DFT results

We ran DFT-PBEsol on MgCuIn [#107] and found that its ρ0 × λ (∥ c) is 32.80 10⁻¹⁶ Ω m².
We ran DFT (LDA) on ordered GeS0.5SeTe0.5 [#156] and found that its formation energy from the elements is -0.15 eV atom⁻¹.
We ran DFT (r2SCAN) on Ru2MnGa [#225] (in the Co2MnGa lattice) and found that its ⟨dNN⟩ is 2.458 Å and its mean Ru-site bond distance (CN = 8) is 2.458 Å.
When Cs2Ga2BiAsO [#8] is calculated with DFT-PBEsol, the effective mass of electrons is 0.22 mₑ.
We ran DFT-PBEsol on Sc6AlN7 [#71] ((001) biaxial strain, ε∥ = +1.6%, ε⊥ = 0) (remark: doubtful: two programs disagree under PBEsol) and found that its ΔE vs. the undeformed cell is 9.034 meV atom⁻¹.
We ran DFT (r2SCAN) on InBiSe2 [R3m] and found that its second-order elastic constant C33 is 25.78 GPa, its second-order elastic constant C44 is 8.72 GPa, its VRH Poisson's ratio is 0.290, its longitudinal sound speed in the polycrystalline material is 2.447 km s⁻¹, its transverse wave speed cT in a polycrystalline solid is 1.330 km s⁻¹ and its Debye temperature derived from elastic moduli is 141.7 K.
When PbBrI [#166] ((0001)-plane biaxial strain: +2%) is calculated with HSE06+D3, the out-of-plane strain ε⊥ for the (0001) orientation is -2.236 %.
We ran SevenNet-0 (machine-learned potential) on Sc3Zn2Cd [#123] and found that its formation energy from the elements is -0.36 eV atom⁻¹.
We ran DFT-PBEsol on ordered InP0.8Sb0.2 [#8] (uniaxially strained by +1% along [100]) and found that its ΔE vs. the undeformed cell is 0.750 meV atom⁻¹ and its uniaxial tensile stress (negative in compression) is 0.899 GPa.
We ran DFT (r2SCAN) on CaVZnF6 [#149] (in the SrVZnF6 lattice) and found that its largest local spin magnetic moment μ_spin is 2.463 μ_B.
We ran MACE-MPA-0 (machine-learned potential) on Pb2C [#119] and found that its V/N is 25.3 Å^3/atom.
When CdNiC2O6 [R-3] is calculated with DFT-PBEsol, the GH is 50.01 GPa, the Young's modulus (Voigt–Reuss–Hill average) is 132.0 GPa, the second-order elastic constant C11 is 241.7 GPa, the second-order elastic constant C12 is 104.0 GPa, the second-order elastic constant C13 is 85.19 GPa and the second-order elastic constant C33 is 130.6 GPa.
We ran DFT-PBEsol on Cd3BiClI2 [Pm] and found that its V/N is 38.6 Å^3/atom.
We ran hybrid DFT (HSE06) on ordered In0.25Al0.75P0.5Sb0.25As0.25 [#38] and found that its computed minimum direct energy gap is 0.830 eV.
When YInSb2S8 [#12] is calculated with r2SCAN+D3(BJ), the highest Γ-point phonon frequency of the simulation cell is 335.3 cm-1 and the energy of mixing ΔE_mix (reference states: InSbS4 and YSbS4, both in space group P2/m) is 11.56 meV atom⁻¹.
When tetragonal YC2 (uniaxially strained by -1% along [110]) is calculated with DFT (r2SCAN) (remark: without LO-TO splitting), the top zone-centre optical mode is 1678 cm-1.
Measurements on ZrOS (P213) find a volume of 15.40 Å³/atom (diffraction). We ran PET-OMAD-S (machine-learned potential) on tetragonal ZrOS [#129] and found that its V/N is 13.4 Å^3/atom.
We ran DFT-PBEsol on LuAlTa2O8 [#44] and found that its low-frequency dielectric constant is 91.9.
We ran r2SCAN+D3(BJ) on CdAl2GeSbAs3 [Cm] (remark: doubtful: it includes the strain energy of another functional's geometry) and found that its formation energy from the elements is -0.27 eV atom⁻¹.
We ran PET-OMAD-S+D3(BJ) (machine-learned potential) on ZnSiN2 [#160] and found that its K0 is 191 GPa.
We ran DFT-PBEsol on NaCd2InSe2S2 [#42] and found that its V/N is 27.2 Å^3/atom.
When Cd2HgSeTe2 [Cm] (+2.25% shear strain between [001] and [010]) is calculated with DFT-PBEsol (remark: without LO-TO splitting), the top zone-centre optical mode is 175 cm-1.
We ran HSE12s+SOC on Ga5Al2P3Sb4 [R3m] (-3% biaxial strain in the (0001) plane) and found that its ΔE vs. the undeformed cell is 22.33 meV atom⁻¹ and its average in-plane stress (tensile positive) is -4.971 GPa.
When Mn2SnS4 [#65] is calculated with hybrid DFT (HSE06), the computed minimum direct energy gap is 2.106 eV and the largest local spin magnetic moment μ_spin is 4.545 μ_B.
When LuYRu2Si2 [#99] is calculated with DFT (r2SCAN), the V/N is 18.7 Å^3/atom.
When InB3P2As2 [#156] is calculated with hybrid DFT (HSE06) (remark: without LO-TO splitting), the top zone-centre optical mode is 793 cm-1.
We ran DFT-PBEsol on Pd2Cu [#139] (in the Au2Cu lattice) and found that its computed Eg is 0.00 eV.
When unstrained Rb2SnCl6 (Fm-3m) is measured, the refractive index is 1.658 (at 589 nm). When vacancy-ordered double perovskite Rb2SnCl6 [#225] (uniaxially strained by +1% along [001]) is calculated with G0W0+BSE, the electron–hole binding energy of the lowest direct excitonic state is 1.368 eV and the refractive index at 589 nm including excitonic effects is 1.696.
We ran optB86b-vdW on Ti3NbMoSi3 [P4mm] (on the lattice of Ti3NbMoAl3) and found that its density of states within about 0.2 eV of the Fermi energy is 0.719 states/eV per atom, its spin polarisation of the electronic states near the Fermi level is -6.47 % and its largest local spin magnetic moment μ_spin is 0.429 μ_B.
We ran PET-OMat-S (machine-learned potential) on ScCuAg [I4mm] (remark: without LO-TO splitting) and found that its top zone-centre optical mode is 230 cm-1.
When Zr6MnFe2Rh3 [#65] is calculated with MACE-MPA-0 (machine-learned potential), the V/N is 16.9 Å^3/atom.
We ran HISS on MgBeCu2F8 [#2] and found that its V/N is 10.3 Å^3/atom.